tetragonal AgCuCdSiS4 (space group I-4, No. 82) by MACE-MPA-0 (machine-learned potential) => volume 21 Å³/atom
Sn2Ta2O7 (space group C2/m) by PET-OMat-S (machine-learned potential) => volume 14 Å³/atom; vs measured: Sn2Ta2O7 (Fd-3m): volume = 13.04 Å³/atom (diffraction)
trigonal InAl5As3P3 (space group P3m1, No. 156), P = 1.5 GPa by PBEsol+D3(BJ) => volume 22 Å³/atom
monoclinic InGeS3 (space group C2/m, No. 12), P = 1.5 GPa by PET-OMat-S+D3(BJ) (machine-learned potential) => volume 21 Å³/atom
tetragonal TiNi4S4 (space group I-42m, No. 121) by HSE06 hybrid DFT => volume 15 Å³/atom
tetragonal BaMgZn5P2 (space group P4/mmm, No. 123) by DFT (PBEsol) => volume 18 Å³/atom
B2S2O9 (space group C2), +0.5% biaxial strain in the (001) plane by r²SCAN+D3(BJ) => volume 11 Å³/atom
hexagonal Nb3GeO6 (space group P6322, No. 182) by r2SCAN meta-GGA => volume 13 Å³/atom
rhombohedral BaSnO3 (space group R-3, No. 148), P = 20 GPa by r2SCAN meta-GGA => volume 14 Å³/atom; vs measured: BaSnO3 (Pm-3m) at ambient pressure: volume = 13.87 Å³/atom (diffraction)
Rb2AgBiBr6 (space group Fm-3m), -2% uniaxial strain along [111] by DFT (PBEsol) => volume 35 Å³/atom
rhombohedral Al6BAs7 (space group R3m, No. 160) by GFN1-xTB (tight binding) => volume 20 Å³/atom
orthorhombic Sr4Rh3P (space group Pmm2, No. 25) by HSE06 hybrid DFT => volume 27 Å³/atom
cubic Pd3Cd (space group Pm-3m, No. 221) by LAK => volume 17 Å³/atom
CdZn4S2Te3 (space group Cm) by r2SCAN meta-GGA => volume 26 Å³/atom
tetragonal USb2 (space group P4/nmm, No. 129), [110] axis strained uniaxially by +1.5% by DFT (PBEsol) => volume 26 Å³/atom; vs measured: unstrained USb2 (P4/nmm): volume = 26.59 Å³/atom (diffraction)
orthorhombic Ag13In3 (space group Amm2, No. 38) by HSE06 hybrid DFT => volume 19 Å³/atom
Cu2SiSe3 (space group P21/c) by HSE06 hybrid DFT => volume 21 Å³/atom
tetragonal HoCoC (space group P42/mmc, No. 131), P = 2.5 GPa by r2SCAN meta-GGA => volume 15 Å³/atom
wurtzite CdSe (space group P63mc) by r²SCAN+D3(BJ) => volume 28 Å³/atom; vs measured: volume = 28.05 Å³/atom (diffraction)
orthorhombic NbRu6Si5 (space group Cmmm, No. 65) by HSE06 hybrid DFT => volume 13 Å³/atom
SnMoSe4 (space group Cm) by r²SCAN+rVV10 => volume 23 Å³/atom
tetragonal MnCoPd2Ge8 (space group I4mm, No. 107) by r2SCAN meta-GGA (remark: not the ground state) => volume 16 Å³/atom
LuS2 (space group P21/c) by r2SCAN meta-GGA => volume 19 Å³/atom
BaFeRhO6 (space group P312) by BLYP (remark: doubtful) => volume 15 Å³/atom
cubic TiCoPtAl (space group F-43m, No. 216), [001] axis strained uniaxially by +1.2% by EAM (force field) => volume 15 Å³/atom
KSnTe2 (space group I4/mcm) by DFT (PBEsol) => volume 33 Å³/atom
monoclinic In2SnGeO7 (space group Cm, No. 8) by DFT (PBEsol) => volume 14 Å³/atom
triclinic ScPS4 (space group P-1, No. 2), -0.75% (001) biaxial strain by r²SCAN+D3(BJ) => volume 22 Å³/atom
MnFe8Pd3 (space group Pmmm) by HSE06 hybrid DFT => volume 14 Å³/atom
tetragonal Fe3CoMnNi (space group P4mm, No. 99) by MEAM (force field) => volume 12 Å³/atom
triclinic C9H5N (space group P-1, No. 2) by r²SCAN+D3(BJ) => volume 11 Å³/atom; vs measured: volume = 11.57 Å³/atom (173 K, diffraction)
tetragonal PdAu2Zn5 (space group I4/mmm, No. 139), P = 8 GPa by r2SCAN meta-GGA => volume 14 Å³/atom